Computed values

With GGA-PBE, we obtain for 2H-aluminium phosphide (using the GaP cell parameters) a calculated band gap of 1.97 eV. Experimentally, unstrained AlP (F-43m) has a band gap of 2.42 eV (298 K).

Calculations on TaVO4 [Cmmm] (on the lattice of TaNbO4) with HSE yield a calculated band gap of 0.00 eV.

Calculations on rhombohedral ordered SnS1.25Se0.75 [#160] (-0.8% biaxial strain parallel to (0001)) with HSE06@PBE yield a calculated band gap of 1.08 eV. In the lab, unstrained SnS1.25Se0.75 (alloy, P-3m1) shows an optical gap of 1.71 eV (300 K, piezoreflectance).

With GGA-PBEsol, we obtain for monoclinic ordered PdGe0.25Si0.75 [#6] a calculated band gap of 0.00 eV.

Calculations on orthorhombic TaW3S8 (tantalum tungsten sulfide) [#25] (-2% biaxial strain parallel to (010)) with r²SCAN yield a calculated band gap of 0.00 eV.

Calculations on orthorhombic Fe4PtNi3 intermetallic [#65] with GGA-PBEsol yield a calculated band gap of 0.00 eV.

With WC, we obtain for tetragonal ordered Zr0.5Ti1.5NbN3 [#123] (uniaxial strain ∥ [100]: +4.5%) a calculated band gap of 0.00 eV.

With r²SCAN, we obtain for CuPt-ordered Ga2PAs [R3m] (+0.8% uniaxial strain along [0001]) a calculated band gap of 1.17 eV. Measurements on unstrained Ga2PAs (alloy, F-43m) find a band gap of 2.0 eV (300 K).